1. K3NiO2 (space group P42/mnm): SevenNet-0 (machine-learned potential) atomic volume 21.9 A^3/atom [measured: K3NiO2 (P41212): volume 21.34 Å³/atom (diffraction)]
2. Ca2Ir4InGe3 (space group P-4m2): r2SCAN+D3(BJ) atomic volume 18.4 A^3/atom
3. Be8HfTi3 (space group Fmmm, #69): PBEsol+SOC atomic volume 11.6 A^3/atom
4. Kr (space group P63/mmc), at 1.5 GPa: HSE06+D3 atomic volume 40.0 A^3/atom